Computed values

1. tetragonal tantalum tetrafluoride in I4/mmm, -2% biaxial strain in the (001) plane: HSE06+D3(BJ) atomic volume 13 Å³/atom
2. MgRuIrGe in F-43m: r2SCAN+SOC atomic volume 14 Å³/atom
3. orthorhombic Ti₂As₂TeSe in Imm2: DFT (r2SCAN) atomic volume 19 Å³/atom
4. monoclinic Pd₄InGaAl₄ in C2/m, -3% uniaxial strain along [001]: hybrid DFT (HSE06) atomic volume 17 Å³/atom
5. antiperovskite Ca₃AuN, -1.2% uniaxial strain along [001]: DFT (PBEsol) atomic volume 22 Å³/atom; vs observed: unstrained Ca3AuN (Pm-3m): volume = 22.42 Å³/atom (diffraction)
6. rhombohedral AlB₆N₄P₃ in R3m, +1.5% biaxial strain in the (0001) plane: MACE-MPA-0 (machine-learned potential) atomic volume 9 Å³/atom
7. zinc metagermanate ilmenite: DFT (r2SCAN) atomic volume 10 Å³/atom
8. monoclinic niobium monoboride in P2₁/m: MS-PBEl atomic volume 11 Å³/atom; vs observed: NbB (Cmcm): volume = 11.39 Å³/atom (diffraction)
9. tetragonal NaBGeO₄ in I-4: hybrid DFT (HSE06) atomic volume 11 Å³/atom
10. Pd4Zn3Al in I4/mmm: hybrid DFT (HSE06) atomic volume 14 Å³/atom
11. monoclinic PbMgCd₂Zn₂Se₆ in Cm: HISS atomic volume 27 Å³/atom
12. MgScZnGa in Pmmm: r2SCAN+SOC atomic volume 18 Å³/atom
13. monoclinic seleninyl fluoride in P2₁/m, at 2 GPa: HSE06+D3 atomic volume 15 Å³/atom; vs observed: SeOF2 (Pca21) at ambient pressure: volume = 16.44 Å³/atom (diffraction)
14. orthorhombic Cu₂CdGeS₂Se₂ in Fmm2: hybrid DFT (HSE06) atomic volume 22 Å³/atom
15. ReB2-type ruthenium diboride in P6₃/mmc: r2SCAN-L atomic volume 9 Å³/atom; vs observed: RuB2 (Pmmn): volume = 8.97 Å³/atom (diffraction)
16. monoclinic TaGa in P2₁/m: hybrid DFT (HSE06) atomic volume 16 Å³/atom